Computed values

## orthorhombic ordered CdS₀.₈₇₅Se₀.₁₂₅ [Cmmm, No. 65], bromine-on-sulfur substitution (Br_S) (site 2 of 3), sublattice concentration 1/14
r2SCAN results
lattice constant a: 7.809 Å
cell parameter along the b axis: 22.12 Å
unit-cell parameter c: 3.901 Å
mean dopant-site bond length (CN = 6): 2.902 Å
relative variation of the volume per atom: 1.761 %

## trigonal ordered Sn₀.₂Si₀.₈C [P3m1, No. 156], bismuth-on-tin substitution (Bi_Sn), sublattice concentration 1/4
r2SCAN results
lattice constant a: 3.176 Å
unit-cell parameter c: 13.24 Å
mean dopant-site bond length (CN = 4): 2.241 Å
relative variation of the volume per atom: 1.307 %

## tetragonal yttrium rhodium germanide YRh₂Ge₂ [I4/mmm, No. 139]
r2SCAN results
lattice constant a: 4.109 Å
unit-cell parameter c: 10.30 Å
D_calc: 8.400 g/cm³
⟨dNN⟩: 2.586 Å
shortest interatomic contact: 2.441 Å
experimental value: a = 4.103, c = 10.207 Å (diffraction)

## hexagonal manganese telluride MnTe [P6₃/mmc, No. 194]
LDA results
lattice constant a: 4.039 Å
unit-cell parameter c: 5.191 Å

## tetragonal ordered Cs₀.₅Rb₀.₅Os₂O₆ [I4̄m2, No. 119]
PBEsol results
lattice constant a: 7.157 Å
unit-cell parameter c: 10.12 Å

## monoclinic LiAsSe₂ [C2/m, No. 12], phosphorus-on-arsenic substitution (P_As), sublattice concentration 1/8
r2SCAN results
lattice constant a: 7.887 Å
cell parameter along the b axis: 7.956 Å
unit-cell parameter c: 5.729 Å
mean dopant-site bond length (CN = 3): 2.326 Å
relative variation of the volume per atom: -0.404 %

## clinopyroxene MgGeO3 [C2/c]
PBE results
lattice constant a: 9.719 Å
cell parameter along the b axis: 9.054 Å
unit-cell parameter c: 5.228 Å
D_calc: 4.265 g/cm³
⟨dNN⟩: 1.820 Å
conventional unit cell angle β: 101.1 °
experimental value: a = 9.604, b = 8.937, c = 5.16 Å (298 K, X-ray powder diffraction, on the paper's own axes); MgGeO3 (ilmenite, R-3): density = 4.97 g/cm³

## zircon-type BTaO₄
PBEsol results
lattice constant a: 6.221 Å
unit-cell parameter c: 5.491 Å
experimental value: a = 6.213, c = 5.486 Å (zircon type)

## rhombohedral ZrHfCN [R3m, No. 160]
PBEsol results
lattice constant a: 3.242 Å
unit-cell parameter c: 15.89 Å
D_calc: 10.18 g/cm³
⟨dNN⟩: 2.282 Å
shortest interatomic contact: 2.273 Å

## omega-Ti, hafnium on a lattice site (Hf_Ti) (11-fold site), dopant: Hf, 5.56%
PBEsol results
lattice constant a: 4.533 Å
unit-cell parameter c: 2.808 Å
mean dopant-site bond length (CN = 11): 2.880 Å
relative variation of the volume per atom: 1.623 %

## rhombohedral ScSbSeTe₂ [R3m, No. 160], chlorine-on-tellurium substitution (Cl_Te) (next to 3 Sc), dopant: Cl, 7.14%
PBE+D3(BJ) results
lattice constant a: 4.029 Å
unit-cell parameter c: 29.37 Å
mean dopant-site bond length (CN = 3): 2.666 Å
relative variation of the volume per atom: -0.782 %

## orthorhombic ordered WGe₀.₅Si₁.₅ [Aem2, No. 39], aluminum-on-silicon substitution (Al_Si) (next to 5 Si and 5 W), dopant: Al, 5.56%
LDA results
lattice constant a: 9.086 Å
cell parameter along the b axis: 4.544 Å
unit-cell parameter c: 7.895 Å
mean dopant-site bond length (CN = 10): 2.639 Å
relative variation of the volume per atom: 0.370 %

## orthorhombic barium titanium tin oxide Ba₂TiSnO₆ [Amm2, No. 38], fluorine-on-oxygen substitution (F_O) (next to 1 Sn and 1 Ti), dopant: F, 8.33%
r2SCAN results
lattice constant a: 8.290 Å
cell parameter along the b axis: 5.797 Å
unit-cell parameter c: 5.802 Å
mean dopant-site bond length (CN = 2): 2.189 Å
relative variation of the volume per atom: 2.254 %

## HgZn2S3 [P63mc], Al substituting for Hg, 1 in 6
PBE results
lattice constant a: 3.948 Å
unit-cell parameter c: 19.61 Å
mean dopant-site bond length (CN = 4): 2.286 Å
relative variation of the volume per atom: -0.632 %

## hexagonal ThCoSn intermetallic [P6̄2m, No. 189], gallium-on-tin substitution (Ga_Sn), sublattice concentration 1/9
r2SCAN results
lattice constant a: 7.326 Å
unit-cell parameter c: 4.023 Å
mean dopant-site bond length (CN = 12): 3.028 Å
relative variation of the volume per atom: -1.220 %

## cubic copper sulfide CuS₂ [Pa3̄, No. 205]
PBE results
lattice constant a: 5.813 Å
experimental value: a = 5.79 Å (cubic, synthesised at high pressure)

## trigonal cadmium zirconium antimonide CdZrSb₂ [P3m1, No. 156]
PBE results
lattice constant a: 4.737 Å
unit-cell parameter c: 6.268 Å

## monoclinic ordered InTe₀.₂₅Se₀.₂₅S₀.₅ [Pm, No. 6]
r2SCAN+D3(BJ) results
lattice constant a: 6.934 Å
cell parameter along the b axis: 4.020 Å
unit-cell parameter c: 8.837 Å
D_calc: 5.067 g/cm³
⟨dNN⟩: 2.584 Å
conventional unit cell angle β: 103.8 °

## trigonal ordered GeS₁.₇₅Se₀.₂₅ [P3m1, No. 156]
PBE+D3(BJ) results
lattice constant a: 3.430 Å
unit-cell parameter c: 23.14 Å

## trigonal Co₂NiAg intermetallic [P3m1, No. 156], copper-on-nickel substitution (Cu_Ni) (site 2 of 2), dopant: Cu, 12.5%
PBEsol results
lattice constant a: 2.582 Å
unit-cell parameter c: 16.85 Å
mean dopant-site bond length (CN = 12): 2.522 Å
relative variation of the volume per atom: 0.496 %

## monoclinic NiFe intermetallic [C2/m, No. 12]
PBE results
lattice constant a: 8.332 Å
cell parameter along the b axis: 2.518 Å
unit-cell parameter c: 4.393 Å
D_calc: 8.383 g/cm³
⟨dNN⟩: 2.460 Å
conventional unit cell angle β: 100.1 °
experimental value: NiFe (tetrataenite, P4/mmm): density = 8.28 g/cm³

## hexagonal bismuth tantalum selenide BiTaSe₄ [P6̄m2, No. 187], -1.5% biaxial strain in the (0001) plane
PBE+D3(BJ) results
lattice constant a: 3.503 Å
unit-cell parameter c: 13.29 Å

## orthorhombic Nb₂TaCN₂ [Immm, No. 71]
PBEsol results
lattice constant a: 3.118 Å
cell parameter along the b axis: 4.398 Å
unit-cell parameter c: 9.350 Å

## trigonal Zn₆S₂SeTe₃ [P3m1, No. 156]
r2SCAN results
lattice constant a: 4.101 Å
unit-cell parameter c: 20.19 Å